DFT results

formula, symmetry, system, method, remark, result, measured
PbHfO3, I4/mcm, -, HSE06+BSE, -, refractive index at 589 nm with excitons 2.590, -
orthorhombic Cl, Cmce, under 6 GPa pressure, rev-vdW-DF2, -, volume 20 Å³ per atom, "Cl (Cmce) at ambient pressure: volume = 29.12 Å³/atom (160 K, diffraction)"
W, -, -, DFT-PBEsol, -, density of states within about 0.2 eV of the Fermi level 0.461 states/eV per atom; mean Fermi velocity 8.063 10⁵ m/s, -
monoclinic ordered Ta0.3Nb0.7, C2/m, (010)-plane biaxial strain: -0.5%, DFT-HSE06, -, density of states within about 0.2 eV of the Fermi level 1.186 states/eV per atom, -
cubic MnCu2Ga, F-43m, -, rSCAN, doubtful: it includes the strain energy of another functional's geometry, energy relative to the Fm-3m structure 34.15 meV/atom, -
orthorhombic MoPt2, Immm, (010)-plane biaxial strain: +1%, MEAM (force field), -, "energy relative to the unstrained cell 3.096 meV/atom; mean in-plane stress, positive in tension 3.320 GPa", -
monoclinic LiMgSc8Cd2Zn4, P2/m, -, N12, doubtful: it includes the strain energy of another functional's geometry, energy of formation -0.2 eV per atom, -
Sn3Te4, R-3m, on the lattice of Pt3Te4, DFT-r2SCAN, -, density of states within about 0.2 eV of the Fermi level 0.277 states/eV per atom, -
orthorhombic CdPbPSb, I212121, -, DFT-r2SCAN, -, energy of formation 0.0 eV per atom, -
tetragonal YGaSnSi, P4/mmm, -, SevenNet-l3i5 (machine-learned potential), -, energy of formation -0.4 eV per atom, -
La3CuN3, P4/mmm, -, DFT-PBEsol, -, elastic constant C33 289.6 GPa; elastic constant C44 46.98 GPa; Poisson's ratio (Hill average) 0.280; longitudinal speed of sound in a polycrystal 5.406 km/s; transverse speed of sound in a polycrystal 2.988 km/s; elastic Debye temperature 383.7 K, -
tetragonal LiMgRh8Zn2Ga4, I4/mmm, -, TM, -, density of states within about 0.4 eV of the Fermi level 0.398 states/eV per atom, -
rhombohedral Sn2SiC, R3m, -, WC, -, calculated band gap 0.0 eV, -
trigonal CuPbF6, P-3, -, DFT-r2SCAN, doubtful, spin polarisation near the Fermi level -4.89 %; energy relative to the R-3 order 35.61 meV/atom, -
layered perovskite Sr2Nb2O7, Cmc21, "(001) biaxial strain, ε_∥ = -4.5%, ε_⊥ = 0", DFT-HSE06, -, calculated band gap 4.4 eV, "unstrained Sr2Nb2O7 ((110) layered perovskite, Cmc21): band gap = 4.1 eV"
trigonal ordered Cd0.125Zn0.875O, P3m1, "(11-20) biaxial strain, ε_∥ = +2%, ε_⊥ = 0", DFT-HSE06, -, "calculated smallest direct gap 1.706 eV; mean in-plane stress, positive in tension 5.711 GPa", -
stibnite Sb2S3, -, -, CAM-B3LYP, -, calculated band gap 4.4 eV, "band gap = 1.63 eV (300 K, direct)"
tetragonal CoRuAl, I4mm, -, BEEF-vdW, -, net moment 0.7 μB per atom, -
rhombohedral Cd5Zn2Se7, R3m, (0001)-plane biaxial strain: +0.5%, DFT-PBEsol, -, volume 27 Å³ per atom, -
rhombohedral Nb2W5, R-3m, (11-20)-plane biaxial strain: -2%, MACE-MPA-0 (machine-learned potential), -, "energy relative to the unstrained cell 21.17 meV/atom; mean in-plane stress, positive in tension -10.60 GPa", -
tetragonal Ti2Al2WRu3, P4mm, -, SevenNet-0 (machine-learned potential), -, shear modulus (Hill average) 58.26 GPa; Young's modulus (Hill average) 159.3 GPa; elastic constant C11 270.4 GPa; elastic constant C12 166.2 GPa; elastic constant C13 169.9 GPa; elastic constant C33 251.0 GPa, -
tetragonal Zr2GePTe2, P-4m2, -, rev-vdW-DF2, -, lowest optical phonon at the zone centre (negative if imaginary) 65.58 cm⁻¹; reflectance at 589 nm 46.43 %; refractive index at 589 nm 4.125; extinction coefficient at 589 nm 2.130; refractive index at 193 nm 1.565; extinction coefficient at 193 nm 2.271, -
orthorhombic CCl2Se4, Pna21, -, DD-r²SCANH, -, calculated band gap 2.9 eV, -
BaHfN2, P4/nmm, -, PET-OMat-S (machine-learned potential), -, volume 18 Å³ per atom, -
trigonal MnZnS2, P3m1, ferromagnetic, DFT-r2SCAN, -, volume 21 Å³ per atom, -
orthorhombic C2N2Te, Cmce, -, DFT-PBEsol, -, hole mass (harmonic mean over directions) 1.178 m_e, -
rhombohedral Y4Ni2ZnGa, R-3m, -, HSEsol, -, volume 20 Å³ per atom, -
orthorhombic NbMoB2, Amm2, -, DFT-r2SCAN, -, volume 11 Å³ per atom, -
hexagonal KLuO2, P63/mmc, under 10 GPa pressure, PBEsol0, -, calculated band gap 6.3 eV, -
monoclinic CsH3Zn2S2O10, C2/m, -, DFT-PBEsol, -, volume 13 Å³ per atom, -
tetragonal ZnY2Pd3, P4/mmm, (001)-plane biaxial strain: +2%, DFT-r2SCAN, -, density 8.018 g/cm³, -
ZnAuSb, P63mc, +3% biaxial strain in the (0001) plane, DFT-PBEsol, doubtful, energy relative to the unstrained cell 4.190 meV/atom, -